Computed values

Task: estimate the PET-MAD-S 1.6+D3(BJ) (machine-learned potential) result for triclinic C4H6N4O3S2 (P-1) (under biaxial strain of -1.5% in the (100) plane).
Answer: mean atomic volume 10.4 Å3/atom
When unstrained C4H6N4O3S2 (P-1) is measured, the volume is 10.81 Å³/atom (100 K, diffraction).

Q: What does LDA give for Hg2Ga2S3Te (Pm)?
A: The mean atomic volume is 22.9 Å3/atom.

Q: What does AM05 give for tetragonal Nb-Al compound Nb3Al (P4/mmm) (strained +4.5% in shear between [110] and [001])?
A: The computed E_gap is 0.00 eV.
Measurements on unstrained Nb3Al (phase not stated) find a band gap of 0 eV (a metal, no gap).

Task: estimate the r2SCAN result for NaCu2AsSe4 (P-42m) (on the lattice of AgCu2AsSe4) (remark: doubtful: it relaxed to a cell whose proportions differ from the given one's by over 8%).
Answer: density of states within about 0.2 eV of the Fermi energy 0.346 states/eV per atom

Task: estimate the HSE06+D3(BJ) result for monoclinic hafnium titanium sulfide (HfTi2S6) (C2/m) (at the lattice parameters of HfZr2S6).
Answer: computed E_gap 1.25 eV

Q: What does SevenNet-l3i5 (machine-learned potential) give for LaIr2In2 (I4/mmm) (remark: doubtful: it relaxed to a cell whose proportions differ from the given one's by over 8%)?
A: The ΔHf is -0.27 eV/atom.

Q: What does r2SCAN+rVV10 give for tetragonal Pt-Au compound Pt5Au (P4/mmm)?
A: The density of states within about 0.2 eV of the Fermi energy is 1.373 states/eV per atom.

Q: What does vdW-DF-cx give for orthorhombic Mg2TiSiN4 (Pmn2_1) (remark: doubtful: it includes the strain energy of another functional's geometry)?
A: The ΔHf is -1.46 eV/atom.

Q: What does r2SCAN give for La2YScO6 (P-6m2)?
A: The electron effective mass m* is 0.56 mₑ.

Task: estimate the PBEsol result for tetragonal chromium nitride (CrN) (I4/mmm).
Answer: cell length a 2.884 angstrom, cell parameter along the c axis 4.059 angstrom, D_calc 6.493 g/cm3, mean nearest-neighbor separation 2.029 angstrom, d_min(Cr–first shell) 2.029 angstrom and longest center-to-vertex distance in the Cr coordination polyhedron 2.039 angstrom
In the lab, CrN (Fm-3m) shows a density of 6.18 g/cm³ (X-ray).

Q: What does r2SCAN give for tetragonal strontium magnesium palladium antimonide (Sr2MgPd4Sb3) (P-4m2) (under biaxial strain of +2.4% in the (100) plane) (remark: doubtful)?
A: The strain energy Es is 11.58 meV/atom.

Task: estimate the HSE06 result for tetragonal zirconium titanium tin selenide (ZrTiSn2Se2) (P4mm) (pressure: 4 GPa).
Answer: computed E_gap 0.00 eV

Q: What does r2SCAN give for tetragonal Zr-Mn-Zn compound ZrMn2Zn3 (P4/mmm) (under biaxial strain of -1% in the (001) plane)?
A: The cell length a is 3.088 angstrom, the cell parameter along the c axis is 9.772 angstrom, the D_calc is 7.081 g/cm3, the mean nearest-neighbor separation is 2.686 angstrom, the d_min(Zn–first shell) is 2.641 angstrom and the longest center-to-vertex distance in the Zn coordination polyhedron is 3.088 angstrom.

Task: estimate the r2SCAN result for C2H9N4Te4P (Cc).
Answer: computed minimum direct band gap 1.435 eV

Task: estimate the optB88-vdW result for tetragonal iridium tungsten oxide (IrWO4) (I4_1md).
Answer: computed E_gap 0.00 eV

Task: estimate the LDA result for orthorhombic cesium potassium hafnium selenide (Cs2K2HfSe4) (C222).
Answer: electron effective mass m* 0.44 mₑ